How well do first-principles methods describe C9H10BrIO (P-1)?

Volume: calculated: r2SCAN+rVV10 11.49 Å³/atom | expt.: 12.00 Å³/atom (203 K, diffraction)